DFT results

1. PtSnTiS₆ (P3m1), under biaxial strain of +0.8% in the (0001) plane: r2SCAN+rVV10 energy difference ΔE with respect to the unstrained lattice 1.468 meV/atom, average in-plane normal stress (+ tensile, − compressive) 1.479 GPa
2. C₄H₄N₂O₃ (P1̄), external pressure of 3 GPa: HSE06+D3 longest N bond length in the first coordination shell 1.036 Å, volume change -10.64 %
3. Co₄NbTi₂Ge₄ (Immm), under biaxial strain of +1.5% in the (010) plane: DFT (r2SCAN) calculated bandgap energy 0.0 eV
4. Mg2Cd3Se3Te2 (R3m): PET-MAD-S 1.6+D3(BJ) (machine-learned potential) lowest zone-centre optic mode frequency (negative when imaginary) 24.33 cm⁻¹
5. ordered Hf₀.₅Zr₀.₅Ga (P2₁/c): DFT (r2SCAN) heat of formation -0.7 eV per atom
6. ordered ScP₀.₅Sb₀.₅ (P6₃/mmc), in the Sc₂PBi lattice: hybrid DFT (HSE06) bulk modulus 76 GPa
7. Ge (Ia-3): DFT (PBEsol) a 6.950 Å, mass per unit volume 5.749 g/cm³, nearest-neighbor distance averaged over all atoms 2.460 Å; vs expt.: a = 6.932 Å, density 5846 kg/m³ (δ, cubic, metastable, decompressed from high pressure)
8. Bi4Se3Te3 (R3m), +1.6% uniaxial strain along [11-20]: rev-vdW-DF2 (remark: doubtful: the gap is so narrow that the bands may be crossed or inverted) calculated minimum direct band gap 0.105 eV